DFT results

We ran rev-vdW-DF2 on Pb8SSe7 [Amm2, orthorhombic] and found that its volume is 29 Å³/atom.
We ran GGA-PBEsol on bcc iron [Im-3m, cubic] and found that its volume is 11 Å³/atom. Measurements on it find a volume of 11.78 Å³/atom (298 K, diffraction).
We ran PBE+D3(BJ) on WMoS4 [Pm] (+2.25% biaxial strain in the (001) plane) and found that its volume is 18 Å³/atom.
We ran PET-OMAD-S (machine-learned potential) on CHfNTi [Cm, monoclinic] (+0.75% uniaxial strain parallel to [010]) and found that its volume is 11 Å³/atom.